Calculated properties

[PBEsol] Fe3 Ni2 [P4/mmm], uniaxial [100] strain of +0.8%: V/N = 10.9 Å³ per atom
[PBEsol] Al1 As4 Ga5 Sb2 [P3m1], biaxial ε∥ = +2.4%, (0001) plane: V/N = 25.6 Å³ per atom
[PBEsol] Sr2Cu2Al [R-3m]: V/N = 28.6 Å³ per atom
[r2SCAN] ordered PbSe0.5S1.5 [Pmc2_1]: V/N = 24.7 Å³ per atom
[r2SCAN] bismuth nickelate [R3c], uniaxial [0001] strain of -1%: V/N = 11.2 Å³ per atom
[r2SCAN+D3(BJ)] C14H14Cl2ZnN2O [P-1]: V/N = 10.6 Å³ per atom [measured: volume = 11.29 Å³/atom (293 K, diffraction)]
[r2SCAN+SOC] PtRhNiAl3 [P4mm]: V/N = 13.1 Å³ per atom
[r2SCAN] Co1 Ir1 Ti8 [P2_1/m]: V/N = 15.7 Å³ per atom
[HSE06+D3(BJ)] C30H32N2O2 [P-1], at 3 GPa (remark: doubtful: the cell isn't fully relaxed): V/N = 7.4 Å³ per atom [measured: C30H32N2O2 (P-1) at ambient pressure: volume = 9.14 Å³/atom (293 K, diffraction)]
[PBEsol] Au1 Co4 Ta1 [F-43m], ferromagnetic order: V/N = 12.1 Å³ per atom
[HSE06+D3] In2Ga2SSe3 [Pm], -3.6% biaxial strain in the (001) plane: V/N = 25.3 Å³ per atom
[r2SCAN] Ag1 Au1 S4 [P2/c], biaxial ε∥ = +2%, (001) plane: V/N = 21.4 Å³ per atom
[HSE06] AuPd4Sb [R-3m]: V/N = 19.1 Å³ per atom
[EAM (force field)] fct CoPt, uniaxial [001] strain of -0.5%: V/N = 12.9 Å³ per atom [measured: unstrained CoPt (P4/mmm): volume = 13.34 Å³/atom (diffraction)]
[SevenNet-0 (machine-learned potential)] Ca1 Hf1 Na1 Nb1 O6 [F-43m]: V/N = 13.4 Å³ per atom
[r2SCAN] TiRu4Al3 [Cmmm]: V/N = 13.6 Å³ per atom
[r2SCAN] Cd4Zn3S2Se5 [R3m]: V/N = 20.4 Å³ per atom
[r2SCAN] Bi2 In5 P2 Sb1 [C2]: V/N = 32.2 Å³ per atom
[PBEsol] ZrFeOs2B2 [Cmmm], spins parallel: V/N = 11.9 Å³ per atom
[PET-MAD-S 1.6 (machine-learned potential)] Ca3 O1 Si1 [Pnma], biaxial ε∥ = +1%, (010) plane: V/N = 21.1 Å³ per atom [measured: unstrained Ca3 O1 Si1 (Pnma): volume = 20.98 Å³/atom (diffraction)]
[rev-vdW-DF2] As10Te3 [R-3m], at 3 GPa: V/N = 22.8 Å³ per atom
[HSE06] ordered Cd0.25Zn0.75O [P-4m2]: V/N = 13.0 Å³ per atom
[PBEsol] Al1 Ru1 Ti1 [Amm2]: V/N = 15.2 Å³ per atom
[r2SCAN] La2Pd4Al3Si [P-4m2], +2.4% biaxial strain in the (100) plane: V/N = 19.8 Å³ per atom
[rigid-ion Morse (force field)] Ruddlesden-Popper Ba2SnO4 [I4/mmm]: V/N = 16.4 Å³ per atom [measured: volume = 16.17 Å³/atom (diffraction)]
[HSEsol] Al1 Ge1 Na1 Se4 [I-4]: V/N = 26.2 Å³ per atom
[r2SCAN] Fe4 Mg1 Ti3 [R-3m] (remark: doubtful): V/N = 14.2 Å³ per atom
[EAM (force field)] Al1 Co5 Cu1 [I4mm], biaxial ε∥ = +1.6%, (001) plane (remark: doubtful: it relaxed to a cell whose proportions differ from the given one's by over 8%): V/N = 12.0 Å³ per atom
[r2SCAN] As3 Sb1 Te6 [P2_1/m]: V/N = 32.7 Å³ per atom
[r2SCAN] Al4 B3 Ga1 Sb8 [Cm]: V/N = 25.1 Å³ per atom
[PET-OMat-S (machine-learned potential)] Co8 Nb3 Ni1 [P3m1], at a pressure of 12 GPa: V/N = 11.7 Å³ per atom
[PET-OMAD-S (machine-learned potential)] As3 Ga2 In2 P1 [F-43m]: V/N = 24.8 Å³ per atom